DFT results

DFT-r2SCAN predicts that IrTaO4 (I4_1md, tetragonal) has a band gap pressure coefficient of 0.5 meV/GPa, a calculated volumetric deformation potential of the energy gap of -0.13 eV, a calculated change in the smallest direct energy gap per unit volumetric strain of -0.36 eV and an inverse volume compressibility of 266 GPa.
DFT-r2SCAN gives BaPbF6 (R-3, rhombohedral) a band gap pressure coefficient of -14.3 meV/GPa, a calculated volumetric deformation potential of the energy gap of 0.61 eV, a calculated change in the smallest direct energy gap per unit volumetric strain of 1.04 eV and an inverse volume compressibility of 42.5 GPa.
r2SCAN+rVV10 predicts that TlSmTe2 (R-3m, rhombohedral) (remark: 4f levels left out) has a band gap pressure coefficient of -156 meV/GPa, a calculated volumetric deformation potential of the energy gap of 5.47 eV, a calculated change in the smallest direct energy gap per unit volumetric strain of 3.67 eV and an inverse volume compressibility of 35.1 GPa.
r2SCAN+rVV10 gives K2AuBi (Cmcm, orthorhombic) a band gap pressure coefficient of 7.8 meV/GPa, a calculated volumetric deformation potential of the energy gap of -0.14 eV, a calculated change in the smallest direct energy gap per unit volumetric strain of -0.04 eV and an inverse volume compressibility of 17.7 GPa.
r2SCAN+U predicts that CaFeO(AsO4) (P2_12_12_1, orthorhombic) has a band gap pressure coefficient of -17.5 meV/GPa, a calculated volumetric deformation potential of the energy gap of 1.28 eV, a calculated change in the smallest direct energy gap per unit volumetric strain of 1.44 eV, a slope of ln(magnetic moment) vs. ln(volume) of 0.05 and an inverse volume compressibility of 73.5 GPa.
r2SCAN+U gives MnTaO5 (Pnma) a band gap pressure coefficient of 15.0 meV/GPa, a calculated volumetric deformation potential of the energy gap of -1.70 eV, a calculated change in the smallest direct energy gap per unit volumetric strain of -1.39 eV, a slope of ln(magnetic moment) vs. ln(volume) of -0.05 and an inverse volume compressibility of 113 GPa.
r2SCAN+U predicts that Mn7SbO8(AsO4) (Imma) has a band gap pressure coefficient of -9.3 meV/GPa, a calculated volumetric deformation potential of the energy gap of 1.25 eV, a calculated change in the smallest direct energy gap per unit volumetric strain of 1.42 eV, a slope of ln(magnetic moment) vs. ln(volume) of 0.10 and an inverse volume compressibility of 135 GPa.
r2SCAN+U gives SrMnO3 (Pm-3m) a band gap pressure coefficient of 24.7 meV/GPa, a calculated volumetric deformation potential of the energy gap of -4.67 eV, a calculated change in the smallest direct energy gap per unit volumetric strain of -4.67 eV, a slope of ln(magnetic moment) vs. ln(volume) of 0.44 and an inverse volume compressibility of 189 GPa. As measured, SrMnO3 (4-layer polytype, P63/mmc) has a bulk modulus of 136 GPa (powder, compression in nitrogen medium to 40 GPa).
r2SCAN+rVV10 predicts that Pd(NO3)2 (P2_1/c, monoclinic) has a band gap pressure coefficient of -0.5 meV/GPa, a calculated volumetric deformation potential of the energy gap of 0.01 eV and an inverse volume compressibility of 26.8 GPa.
r2SCAN+rVV10 predicts that CuC10N2H6I4Br2 (P-1, triclinic) has a band gap pressure coefficient of -6.1 meV/GPa, a calculated volumetric deformation potential of the energy gap of 0.07 eV, a calculated change in the smallest direct energy gap per unit volumetric strain of 1.83 eV and an inverse volume compressibility of 11.2 GPa.
r2SCAN+rVV10 predicts that Y2Bi4S9 (P-3c1) has a band gap pressure coefficient of -9.4 meV/GPa, a calculated volumetric deformation potential of the energy gap of 0.65 eV, a calculated change in the smallest direct energy gap per unit volumetric strain of 0.65 eV and an inverse volume compressibility of 68.8 GPa.
r2SCAN+U predicts that V3O3(PO4) (R3m, rhombohedral) has a band gap pressure coefficient of -0.9 meV/GPa, a calculated volumetric deformation potential of the energy gap of 0.13 eV, a calculated change in the smallest direct energy gap per unit volumetric strain of 1.62 eV, a slope of ln(magnetic moment) vs. ln(volume) of 0.16 and an inverse volume compressibility of 152 GPa.
DFT-r2SCAN predicts that CuBSeS (Cc, monoclinic) has a band gap pressure coefficient of -19.6 meV/GPa, a calculated volumetric deformation potential of the energy gap of 2.15 eV, a calculated change in the smallest direct energy gap per unit volumetric strain of 2.15 eV and an inverse volume compressibility of 109 GPa.
DFT-r2SCAN gives AgAu2F8 (P2_1/c, monoclinic) a band gap pressure coefficient of -20.6 meV/GPa, a calculated volumetric deformation potential of the energy gap of 0.46 eV, a calculated change in the smallest direct energy gap per unit volumetric strain of 0.38 eV, a slope of ln(magnetic moment) vs. ln(volume) of 0.12 and an inverse volume compressibility of 22.4 GPa.
DFT-r2SCAN predicts that CuPO4 (Pnma, orthorhombic) has a band gap pressure coefficient of -5.8 meV/GPa, a calculated volumetric deformation potential of the energy gap of 0.16 eV, a calculated change in the smallest direct energy gap per unit volumetric strain of 0.11 eV and an inverse volume compressibility of 27.8 GPa.
DFT-r2SCAN gives tetragonal Ruddlesden-Popper Sr3Hf2O7 a band gap pressure coefficient of 10.1 meV/GPa, a calculated volumetric deformation potential of the energy gap of -1.48 eV, a calculated change in the smallest direct energy gap per unit volumetric strain of -0.03 eV and an inverse volume compressibility of 146 GPa.
r2SCAN+rVV10 gives C8H10ClNO3 (P-1, triclinic) a band gap pressure coefficient of 48.6 meV/GPa, a calculated volumetric deformation potential of the energy gap of -0.73 eV, a calculated change in the smallest direct energy gap per unit volumetric strain of -0.38 eV and an inverse volume compressibility of 15.0 GPa.
DFT-r2SCAN gives RhSbTe (Pca21) a band gap pressure coefficient of -1.4 meV/GPa, a calculated volumetric deformation potential of the energy gap of 0.16 eV, a calculated change in the smallest direct energy gap per unit volumetric strain of 0.39 eV and an inverse volume compressibility of 113 GPa.
r2SCAN+U gives Y2CoPtO6 (P2_1/c, monoclinic) a band gap pressure coefficient of 8.4 meV/GPa, a calculated volumetric deformation potential of the energy gap of -1.53 eV, a calculated change in the smallest direct energy gap per unit volumetric strain of -2.10 eV, a slope of ln(magnetic moment) vs. ln(volume) of -0.01 and an inverse volume compressibility of 182 GPa.
DFT-r2SCAN predicts that Na2AuP (Cmcm, orthorhombic) has a band gap pressure coefficient of -11.4 meV/GPa, a calculated volumetric deformation potential of the energy gap of 0.40 eV, a calculated change in the smallest direct energy gap per unit volumetric strain of 0.02 eV and an inverse volume compressibility of 34.9 GPa.
r2SCAN+rVV10 predicts that C12H6N4O2Zn (Pc, monoclinic) has a band gap pressure coefficient of -150 meV/GPa, a calculated volumetric deformation potential of the energy gap of 2.91 eV, a calculated change in the smallest direct energy gap per unit volumetric strain of 2.67 eV and an inverse volume compressibility of 19.4 GPa.
DFT-r2SCAN predicts that SbBO4 (I41/amd) has a band gap pressure coefficient of 61.6 meV/GPa, a calculated volumetric deformation potential of the energy gap of -14.3 eV, a calculated change in the smallest direct energy gap per unit volumetric strain of -13.9 eV and an inverse volume compressibility of 233 GPa.
r2SCAN+rVV10 gives Sr3Si2P4 (C2/c, monoclinic) a band gap pressure coefficient of -32.7 meV/GPa, a calculated volumetric deformation potential of the energy gap of 1.76 eV, a calculated change in the smallest direct energy gap per unit volumetric strain of 2.75 eV and an inverse volume compressibility of 53.6 GPa.
r2SCAN+rVV10 gives C7H5O2Cl (P2_1, monoclinic) a band gap pressure coefficient of -65.1 meV/GPa, a calculated volumetric deformation potential of the energy gap of 0.86 eV, a calculated change in the smallest direct energy gap per unit volumetric strain of 0.36 eV and an inverse volume compressibility of 13.2 GPa.
DFT-r2SCAN gives NiInCr4Se8 (F-43m, cubic) a band gap pressure coefficient of 11.1 meV/GPa, a calculated volumetric deformation potential of the energy gap of -0.81 eV, a calculated change in the smallest direct energy gap per unit volumetric strain of -0.70 eV, a slope of ln(magnetic moment) vs. ln(volume) of 0.56 and an inverse volume compressibility of 72.7 GPa.
DFT-r2SCAN predicts that ZnTiF6 (R-3) has a band gap pressure coefficient of -87.2 meV/GPa, a calculated volumetric deformation potential of the energy gap of 1.39 eV, a calculated change in the smallest direct energy gap per unit volumetric strain of 0.84 eV and an inverse volume compressibility of 15.9 GPa.
DFT-r2SCAN predicts that NaLiPbF6 (P-31c) has a band gap pressure coefficient of -2.5 meV/GPa, a calculated volumetric deformation potential of the energy gap of 0.08 eV and an inverse volume compressibility of 32.9 GPa.
r2SCAN+rVV10 predicts that HfF4·3H2O (P2_1/c, monoclinic) has a band gap pressure coefficient of -59.8 meV/GPa, a calculated volumetric deformation potential of the energy gap of 1.62 eV, a calculated change in the smallest direct energy gap per unit volumetric strain of 1.83 eV and an inverse volume compressibility of 27.2 GPa.
r2SCAN+rVV10 predicts that Ba8AgAs5 (I-4, tetragonal) has a band gap pressure coefficient of -29.7 meV/GPa, a calculated volumetric deformation potential of the energy gap of 0.93 eV, a calculated change in the smallest direct energy gap per unit volumetric strain of 0.84 eV and an inverse volume compressibility of 31.4 GPa.
DFT-r2SCAN gives BiSnSbO6 (P312, trigonal) a band gap pressure coefficient of 12.2 meV/GPa, a calculated volumetric deformation potential of the energy gap of -1.69 eV, a calculated change in the smallest direct energy gap per unit volumetric strain of -1.49 eV and an inverse volume compressibility of 138 GPa.
DFT-r2SCAN gives Li2CdGeS4 (Pmn2_1, orthorhombic) a band gap pressure coefficient of 68.4 meV/GPa, a calculated volumetric deformation potential of the energy gap of -2.87 eV, a calculated change in the smallest direct energy gap per unit volumetric strain of -2.87 eV and an inverse volume compressibility of 41.9 GPa.
DFT-r2SCAN predicts that AgSbO3 (C2/m, monoclinic) has a band gap pressure coefficient of -35.7 meV/GPa, a calculated volumetric deformation potential of the energy gap of 3.19 eV, a calculated change in the smallest direct energy gap per unit volumetric strain of 3.25 eV and an inverse volume compressibility of 89.4 GPa.